Formula; Symmetry; lab value; Functional; Result
Zn2SiO4 phase II; -; Zn2SiO4 (R-3): volume = 12.46 Å³/atom (diffraction); PBEsol; mean atomic volume 11.4 Å3/atom
GaSe; Fm-3m; GaSe (phase not stated): density = 5.03 g/cm³ (298 K); PBE; "unit-cell edge length a 5.526 Å; density ρ 5.853 g/cc; mean nearest-neighbour distance 2.763 Å"